How well do first-principles methods describe Heusler ZrCu2Al (Fm-3m)?

### Lattice constant a
| source | value | notes |
|---|---|---|
| PBE | 6.252 Å | calculated |
| r2SCAN | 6.203 Å | calculated |
| PBEsol | 6.175 Å | calculated |
| measured | 6.215 Å | Cu2MnAl type |
| measured | 6.216 Å | - |